Crystal & Symmetry & System & Method & Remark & Theoretical band gap [eV] & experiment \\
\hline
Ge1 O4 Zr1 & #7 & - & r²SCANh & - & 5.12 & - \\
In2 S1 & #224 & - & rSCAN & - & 0.00 & - \\
ZrTe2 & P-3m1 & on the lattice of RhTe2 & vdW-DF & doubtful: it relaxed to a cell whose proportions differ from the given one's by over 8% & 0.00 & - \\
As3 B1 Ga2 & #156 & P = 1.5 GPa & hybrid DFT (HSE06) & - & 0.84 & - \\
Ga1 In2 P3 & #44 & shear strain of +6.75% between the [010] and [001] directions & PBE0@PBE & - & 1.96 & - \\
Ge1 Si6 Sn1 & #38 & -0.8% uniaxial strain parallel to [010] & DFT-PBEsol & - & 0.00 & - \\
alpha-CsPbBr₃ & - & biaxially strained by +3% in the (111) plane & HSE06@PBE & - & 1.90 & - \\
As1 Au1 O2 & #166 & - & hybrid DFT (HSE06) & - & 1.20 & - \\
famatinite Cu3SbS4 & I-42m & +0.75% biaxial strain in the (001) plane & DFT-PBEsol & - & 0.00 & unstrained Cu3SbS4 (tetragonal famatinite, I-42m): band gap = 0.9 eV (ceramic, 300 K, diffuse reflectance) \\
Co5 Pd3 Si8 & #8 & +2% uniaxial strain parallel to [100] & DFT-PBE & - & 0.00 & - \\
YGaN2 & P3m1 & on the lattice of InGaN2 & hybrid DFT (HSE06) & - & 2.28 & - \\
Hf3 O8 Zr1 & #115 & biaxially strained by +1.6% in the (100) plane & GW (G0W0@PBE) & - & 5.97 & - \\
Ba1 Fe2 O6 Pb1 & #123 & - & DFT-PBE & - & 0.00 & - \\
S2 Zr1 & #29 & - & GFN1-xTB (tight binding) & - & 0.66 & S2 Zr1 (phase not stated): band gap = 1.68 eV (single crystal, 298 K, indirect, E perpendicular to c, optical transmission) \\
Ca1 O6 Sr1 Zr2 & #65 & - & DFT-PBE & - & 3.28 & - \\
K3 Nb2 O9 Ta1 & #38 & biaxially strained by +4.5% in the (100) plane & PBE0@PBE & - & 5.22 & - \\
NiAs-type SnCu & #194 & -0.5% uniaxial strain parallel to [0001] & PBEsol+D3(BJ) & - & 0.00 & - \\
MnS2 & Fd-3m & -0.75% uniaxial strain along [111] & DFT-PBE & - & 0.00 & unstrained MnS2 (Pa-3): band gap = 2.0 eV (approximate value quoted from Zhou et al.) \\
Mg1 Se2 Zn1 & #160 & - & PBEsol+D3(BJ) & - & 1.69 & - \\
Al1 Cr4 Cu1 S8 & #216 & P = 8 GPa & DFT-PBE & - & 0.00 & - \\
Hf1 O8 Si1 Zr2 & #115 & - & DFT (LDA) & - & 1.61 & - \\
Mg3 S1 Se2 & #36 & +1.5% biaxial strain parallel to (010), zero out-of-plane strain & DFT-PBEsol & - & 2.63 & - \\
Al1 B1 P2 & #156 & - & DFT-PBEsol & - & 0.29 & - \\
Ta2O5 & Cmmm & +1.6% uniaxial strain along [100], other dimensions held & DFT (r2SCAN) & - & 2.57 & unstrained Ta2O5 (orthorhombic): band gap = 4.1 eV \\
Ge2 S3 Se3 Sn2 & #12 & constrained to the Pb₂Ge₂S₃Se₃ lattice & rev-vdW-DF2 & - & 0.00 & - \\
Mo1 O6 Te1 & #123 & - & DFT (r2SCAN) & doubtful: the gap is so narrow that the bands may be crossed or inverted & 0.11 & - \\
Al1 B1 N2 & #156 & +1.2% uniaxial strain parallel to [0001] & BLYP & - & 4.36 & - \\
Cl1 Ga1 S2 Zn1 & #10 & - & DFT-PBE & - & 0.85 & - \\
Br1 Cl1 In1 Na1 & #99 & - & HSE06@PBE & - & 2.81 & - \\
O3 Sn1 Zr1 & #160 & +1% biaxial strain parallel to (0001), zero out-of-plane strain & hybrid DFT (HSE06) & - & 3.71 & - \\
Au1 Bi1 Cl4 & #65 & P = 3 GPa & revPBE+D3(BJ) & - & 1.01 & - \\
Ag1 O1 S1 Y1 & #25 & - & HSEsol & - & 1.60 & - \\